First-principles data

- WSSe [P-3m1], sheet, 2 layers: LDA ionization potential 4.7 eV
- orthorhombic Ti2Pd3 [Cmcm]: PBEsol unit-cell edge length a 14.09 Å, b-axis lattice constant 4.686 Å, c-axis length 4.559 Å, mass density 9.159 g/cc, nearest-neighbor distance averaged over all atoms 2.611 Å, minimum distance between any two atoms 2.590 Å; vs measured: a = 14.33, b = 4.64, c = 4.61 Å (diffraction, on the paper's own axes)